Calculated properties

BST50 (BaSrTi2O6) (#123), biaxially strained by +1.2% in the (100) plane by PET-OMAD-S (machine-learned potential) -> energy relative to the unstrained structure 3.613 meV/atom, mean in-plane stress σ∥ (positive = tensile) 3.890 GPa
NbW2Mo2 (Fmmm), -1% biaxial strain in the (100) plane by PET-MAD-S 1.6 (machine-learned potential) -> energy relative to the unstrained structure 3.455 meV/atom, mean in-plane stress σ∥ (positive = tensile) -3.415 GPa
HfTe2, sheet, +1% biaxial strain in its plane by PW91 -> work function 4.78 eV
PbSiGe2 (#115), uniaxially strained by +1.2% along [100] by DFT-LDA (remark: doubtful) -> density of states within about 0.2 eV of the Fermi energy 0.045 states/eV per atom
SnSi4C5 (#160) by GFN1-xTB (tight binding) (remark: without LO-TO splitting) -> highest optical phonon frequency at Γ 876 1/cm
rutile tin dioxide by DFT (PBEsol) (remark: without LO-TO splitting) -> highest optical phonon frequency at Γ 732 1/cm [observed: highest zone-centre phonon = 781 cm⁻¹ (Raman)]
Ba2FeNbO6 (P4/mmm), P4/mmm order with 67% unlike pairs by WC -> theoretical band gap Eg 0.00 eV
Zr7NbN8 (#12), at the lattice parameters of Ti7NbN8 by DFT (PBEsol) -> density of states within about 0.4 eV of the Fermi energy 0.275 states/eV per atom
Al3P2As (#156), at the lattice parameters of Ga3P2As by r2SCAN meta-GGA -> lowest optical phonon frequency at Γ (imaginary shown as negative) 82.80 1/cm
Zn5S2Se2Te (#119), uniaxially strained by +2% along [001] by DFT (PBEsol) -> energy relative to the unstrained structure 1.274 meV/atom, uniaxial stress (+ tensile, − compressive) 0.991 GPa
Cd2SSe (R3m) by DFT (PBE) -> hole effective mass (harmonic mean over directions) 0.237 mₑ
LiCl (P63mc), at 4 GPa by DFT (PBE) -> volume 18.5 Å³ per atom [observed: LiCl (Fm-3m) at ambient pressure: volume = 17.00 Å³/atom (diffraction)]
Zr4Mo2BN (#164) by DFT (PBEsol) (remark: doubtful: it includes the strain energy of another functional's geometry) -> E_f -0.41 eV/atom
defect chalcopyrite CdGa2Se4 (I-4) by MACE-MPA-0 (machine-learned potential) -> volume 27.3 Å³ per atom [observed: volume = 25.28 Å³/atom (diffraction)]
HfNbO4 (#115) by DFT (PBE) -> density of states within about 0.2 eV of the Fermi energy 0.663 states/eV per atom
LaPb2 (#191) by r2SCAN meta-GGA (remark: doubtful) -> average band velocity magnitude at EF 5.585 10⁵ m/s